ordered Hf2AsO2Br0.5Cl0.5 (space group P1, no. 1) was studied in MACE-MPA-0+D3(BJ) (machine-learned potential), where its E_form equals -2.3 eV atom⁻¹. Within TPSS, ordered Hf0.5Zr0.5GeO4 (space group I-4m2, no. 119) (remark: doubtful: it includes the strain energy of another functional's geometry) is found to have an E_form of -2.6 eV atom⁻¹. Al4SbAs3 (space group P-43m) was studied in PET-OMat-S+D3(BJ) (machine-learned potential), where its E_form equals -0.3 eV atom⁻¹. Within SevenNet-0 (machine-learned potential), K2 La2 O12 Sn1 Zr3 (space group I4mm, no. 107) is found to have an E_form of -2.9 eV atom⁻¹. ordered Hg0.4Mg0.2Zn0.4S0.4Te0.6 (space group Pm, no. 6) was studied in DFT (PBEsol), where its E_form equals -0.4 eV atom⁻¹. BN (space group P-6m2) was studied in r2SCAN meta-GGA (remark: doubtful: it includes the strain energy of another functional's geometry), where its E_form equals -1.4 eV atom⁻¹. In experiments on BN (hexagonal, P63/mmc), the formation enthalpy is -254.4 kJ/mol (298 K). A two-dimensional structure of Br2 Cr1 I1 was studied in WC (remark: doubtful: it includes the strain energy of another functional's geometry), where its E_form equals -0.8 eV atom⁻¹. Within revPBE, Ge4Bi3SbTe10 (space group Pm) (remark: doubtful: it includes the strain energy of another functional's geometry) is found to have an E_form of -0.1 eV atom⁻¹. Mo2 N2 Ru1 Ti1 (space group Imm2, no. 44) was studied in PET-MAD-S 1.6 (machine-learned potential), where its E_form equals -0.5 eV atom⁻¹. Within DFT-LDA, ordered Sc0.5Al0.5N (space group P4/mmm, no. 123) (remark: doubtful: it includes the strain energy of another functional's geometry) is found to have an E_form of -1.8 eV atom⁻¹. Within DFT (PBEsol), vacancy-ordered double perovskite Rb2SnCl6 is found to have an E_form of -1.6 eV atom⁻¹. When it is measured, the formation enthalpy is -1.761 eV/atom (powder, 298 K, solution calorimetry). Within DFT (PBEsol), a two-dimensional structure of Mo1 Re1 S2 Se2 is found to have an E_form of -0.5 eV atom⁻¹. Within DFT (PBEsol), Ge1 O6 Si1 Sn1 (space group P1, no. 1) is found to have an E_form of -2.0 eV atom⁻¹. ordered TaMo0.5W0.5Se4 (space group Imm2, no. 44) was studied in DFT (PBEsol) (remark: doubtful: it includes the strain energy of another functional's geometry), where its E_form equals -0.7 eV atom⁻¹. Ge1 Si3 Sn2 (space group P3m1, no. 156) was studied in SevenNet-l3i5 (machine-learned potential), where its E_form equals 0.1 eV atom⁻¹. ordered Hf0.5Ti0.5Si (space group Pmn21, no. 31) was studied in PET-OMAD-S (machine-learned potential), where its E_form equals -0.9 eV atom⁻¹.